[vdW-DF-cx] Fe₄NbPd (F-43m): mean density of states in a window of roughly ±0.2 eV centred on E_F = 1.075 states/eV per atom, spin polarization near the Fermi level = -38.62 %, maximum local spin moment = 1.942 μB
[r2SCAN+SOC] Ag₃GaLa (I4mm): heat of formation = -0.28 eV per atom
[PBEsol] BeHgMg₂Te₆Zn₂ (C2), +4.5% shear deformation between [100] and [010] (remark: doubtful): static dielectric constant ε_0 = 11.4
[HSE06] ordered GaP₀.₈Sb₀.₂ (R3m): theoretical VBM–CBM gap = 0.59 eV
[PBEsol] S₄Se₂TeZn₇ (Cm): electron effective mass = 0.13 m0
[MS2] ordered Ga₀.₈Al₀.₂P₀.₄As₀.₆ (R3m), under biaxial strain of +1.5% in the (0001) plane: theoretical VBM–CBM gap = 1.28 eV
[r2SCAN] Cs2KAc3Te6 (C2/m): volume per atom = 45.4 Å³ per atom
[PET-OMAD-S (machine-learned potential)] CuAl3 (Pm-3n): minimum optical phonon frequency ω_min at the Γ point (imaginary modes negative) = 34.53 cm⁻¹
[HSE06] AgCd2AlTe4 (I-42m), -1.5% biaxial strain in the (001) plane: minimum optical phonon frequency ω_min at the Γ point (imaginary modes negative) = 35.22 cm⁻¹
[LDA] ZrCuPdAl (F-43m), on the lattice of ZrIrPdAl: mean density of states in a window of roughly ±0.2 eV centred on E_F = 0.404 states/eV per atom, mean magnitude of the group velocity on the Fermi surface = 4.442 10⁵ m/s
[PBEsol] Al₂GaN₃ (I-4m2), under uniaxial strain of -3% in the [001] direction: minimum optical phonon frequency ω_min at the Γ point (imaginary modes negative) = 215.6 cm⁻¹, average ε_∞ = 4.989, polarization-averaged long-wavelength refractive index = 2.233, signed birefringence (n_ε − n_ω) = -0.001; vs measured: Al2GaN3 (alloy, P63mc): refractive index = 2.174 (film, in the basal plane, prism coupling at 632.8 nm)
[rMS-RPBEl] LuZr3 (Pmm2): heat of formation = 0.02 eV per atom